Calculated properties

Task: estimate the GGA-PBEsol result for NaSrCdBi (F-43m).
Answer: average volume per atom 29.9 Å³/atom

Task: estimate the GGA-PBEsol result for Ti2PtRuSi2 (Pmn21, orthorhombic).
Answer: ΘD (elastic) 457.2 K

Task: estimate the r²SCAN+rVV10 result for spinel MgV2O4 (Fd-3m, cubic) (remark: not the ground state).
Answer: average volume per atom 10.5 Å³/atom
As measured, it has a volume of 10.66 Å³/atom (diffraction).

Q: What does r²SCAN give for HfZr4 (Immm)?
A: The shear modulus (VRH average) is 54.36 GPa, the Hill-averaged Young's modulus is 137.4 GPa, the Poisson's ratio νH in the Hill approximation is 0.264, the longitudinal sound speed in the polycrystalline material is 4.639 km s⁻¹, the polycrystalline transverse sound velocity is 2.627 km s⁻¹ and the ΘD (elastic) is 306.2 K.